With DD-RSH-CAM, we obtain for CaAg2SnSe4 (I-42m, #121) (at the lattice parameters of CaAg2SnS4) a computed lowest direct band-gap energy E_dir of 2.101 eV. Calculations on WCoFe6 (Fmmm, #69) with PBEsol+DMFT yield a largest screened d-shell local moment in the paramagnetic phase of 0.667 Bohr magnetons, a highest instantaneous on-site magnetic moment of the d electrons of 1.942 Bohr magnetons and a mass enhancement m*/m of 1.828. In experiments on HgS (β, F-43m) at ambient pressure, the electron mass is 0.028 m_e. Calculations on α-mercury sulfide (P = 2 GPa) with rev-vdW-DF2 (remark: doubtful: two programs disagree under rev-vdW-DF2) yield an electron effective mass of 0.75 m_e. With PBEsol, we obtain for Y2ScAlO6 (R-3) a mh* (harmonic average over directions) of 0.974 m_e, a Hill shear modulus of 79.84 GPa, a Young's modulus (Voigt–Reuss–Hill average) of 204.5 GPa, an elastic stiffness constant C11 of 337.6 GPa and an elastic stiffness constant C12 of 139.1 GPa. Calculations on PdCN2 (P63/mmc, #194) with PBEsol yield a volume per atom of 10.9 Å^3/atom. With LDA, we obtain for GaBN2 (P3m1) (remark: without LO-TO splitting) an ω_max(Γ) of 1078 cm-1. With HSE06, we obtain for ordered Hg0.6Zn0.4S (Cm, #8) (at the lattice parameters of Hg3Zn2Se5) a mean nearest-neighbor separation of 2.517 angstrom and a ⟨d⟩ from the S site to its 4 NNs of 2.594 angstrom. With WC, we obtain for RbCuAg2Se2 (C2/m, #12) (remark: doubtful: it relaxed to a cell whose proportions differ from the given one's by over 8%) a volume per atom of 28.0 Å^3/atom. Calculations on CuCo5 (Cmmm) (+2.25% biaxial strain in the (100) plane) with r²SCAN yield a first-shell Co bond distance (max.) of 2.550 angstrom and a strain along the (100) plane normal of -2.688 %. With HSE06, we obtain for NaIn2LaP2 (P-3m1, #164) (remark: doubtful: it includes the strain energy of another functional's geometry) a formation energy per atom of -0.33 eV per atom. With PBEsol, we obtain for Ni7Zn (Fm-3m) a cell length a of 6.974 angstrom, a calculated density of 9.325 g cm⁻³ and a mean nearest-neighbor separation of 2.466 angstrom. Experimentally, LuTaO4 (P2/c) has a volume of 11.92 Å³/atom (diffraction). With r²SCAN, we obtain for lutetium tantalate (Cmc21, #36) a volume per atom of 13.1 Å^3/atom. With rev-vdW-DF2, we obtain for SrAuSi2 (Cmcm, #63) a DOS near EF (about ±0.2 eV) of 0.376 states/eV per atom. Calculations on Y4Al3GaO12 (P-1, #2) with HSE06 (remark: doubtful: it includes the strain energy of another functional's geometry) yield a formation energy per atom of -3.37 eV per atom. With HSE06, we obtain for Ta3ZnN (Cmcm, #63) (P = 4 GPa) a computed bandgap of 0.00 eV. With PBEsol, we obtain for NiAg3O6 (Cmmm, #65) a lowest optical phonon frequency at Γ (imaginary shown as negative) of 62.94 cm-1.